Benchmark for BiCuSCl2 (Cmcm)

Mean speed of sound
- calculated, r2SCAN: 2.17 km/s
- expt.: 1.633 km/s (orthorhombic Cmcm, ceramic, 300 K, pulse-echo ultrasound)

Band gap
- calculated, LDA: 0.49 eV
- calculated, GW (G0W0 from PBE): 1.21 eV
- calculated, r2SCAN+rVV10: 0.77 eV
- calculated, optB88-vdW: 0.60 eV
- calculated, PBE: 0.64 eV
- calculated, LDA (VWN): 0.58 eV
- calculated, r2SCAN+D4: 0.79 eV
- calculated, r2SCAN: 0.79 eV
- calculated, PBEsol+D3(BJ): 0.42 eV
- calculated, HSE06: 1.64 eV
- calculated, PBEsol: 0.59 eV
- calculated, PBE+D3(BJ): 0.67 eV
- calculated, vdW-DF-cx: 0.66 eV
- calculated, vdW-DF3-opt2: 0.66 eV
- expt.: 1.44 eV (polycrystal, optical transmission)

Volume
- calculated, PBE+D3(BJ): 21.3 Å³/atom
- calculated, vdW-DF3-opt2: 21.58 Å³/atom
- calculated, HSE06+D3: 20.88 Å³/atom
- calculated, PET-MAD-S 1.6 (machine-learned potential): 21.83 Å³/atom
- calculated, MACE-MPA-0+D3(BJ) (machine-learned potential): 21.45 Å³/atom
- calculated, vdW-DF-cx: 20.97 Å³/atom
- calculated, LDA: 20.23 Å³/atom
- calculated, PET-OMat-S+D3(BJ) (machine-learned potential): 21.15 Å³/atom
- calculated, HSE06: 22.42 Å³/atom
- calculated, rev-vdW-DF2: 21.66 Å³/atom
- calculated, optB88-vdW: 22.46 Å³/atom
- calculated, SevenNet-l3i5+D3(BJ) (machine-learned potential): 21.05 Å³/atom
- calculated, PBE: 22.68 Å³/atom
- calculated, r2SCAN: 21.94 Å³/atom
- expt.: 21.81 Å³/atom (diffraction)